Calculated properties

Q: What does HSE give for ScZnTlSe<sub>3</sub> in R3m?
A: The V/N is 25.4 Å³/atom.

Q: What does r2SCAN+D4 give for HoTe<sub>3</sub> in P2<sub>1</sub>?
A: The V/N is 34.4 Å³/atom.
Experiment gives HoTe3 (Cmcm) a volume of 29.07 Å³/atom (300 K, diffraction).

Q: What does r²SCAN give for TiLaN<sub>2</sub> in P4/nmm?
A: The V/N is 14.4 Å³/atom.

Task: estimate the r²SCAN result for Hf<sub>2</sub>Te in C2/m (spin polarisation off).
Answer: V/N 24.1 Å³/atom